crystal  symmetry  case  functional  remark  result  observed
trigonal AlGa2In3Sb6  P3m1, No. 156  P3m1 ordered phase, 25% dissimilar pairs  HSEsol  doubtful: it includes the strain energy of another functional's geometry  energy relative to the P3m1 order with 0% unlike pairs 1.702 meV/atom  -
Ge3Si  P-4m2  -  GFN1-xTB (tight binding)  -  volume 23.7 Å³/atom  -
hexagonal NbTaP2  P-6, No. 174  -  PET-OMAD-S (machine-learned potential)  -  shear modulus (Hill average) 46.69 GPa; Young's modulus (Hill average) 126.4 GPa; elastic constant C11 173.6 GPa; elastic constant C12 130.7 GPa; elastic constant C13 107.6 GPa; elastic constant C33 270.4 GPa  -
tetragonal Ni3Fe3CoMn  P-4m2, No. 115  at the lattice parameters of MnCoPt3Ni3  PBEsol  doubtful  net moment 1.87 μB/atom  -
CuFe2F6  P42/mnm  -  PBE+U  -  largest spin moment on one atom 3.810 μB  -
c-BN  -  -  GW (G0W0 from PBE)  -  calculated smallest direct gap 10.98 eV  BN (hexagonal (layered), P63/mmc): smallest direct gap 6.42 eV (film, 300 K, photocurrent excitation spectroscopy)
trigonal AlGa3P4  P3m1, No. 156  -  r2SCAN  without LO-TO splitting  top optical phonon 451 cm-1  -
hexagonal AlTa  P-6m2, No. 187  -  LAK  -  density of states within about 0.2 eV of the Fermi level 0.389 states/eV per atom; mean Fermi velocity 6.509 10⁵ m/s  -